Simulation summary

According to PBEsol, Ba2Si3O8 (P21, #4) (-1.5% biaxial strain in the (001) plane) (remark: doubtful: the cell isn't fully relaxed) has a lowest optical phonon at the zone centre (negative if imaginary) of 56.64 cm⁻¹, a mean electronic relative permittivity of 2.905 and a long-wavelength refractive index (mean over directions) of 1.704. In experiments on unstrained Ba2Si3O8 (P21/c), the refractive index is 1.622 (powder, at 656 nm, middle principal value, immersion).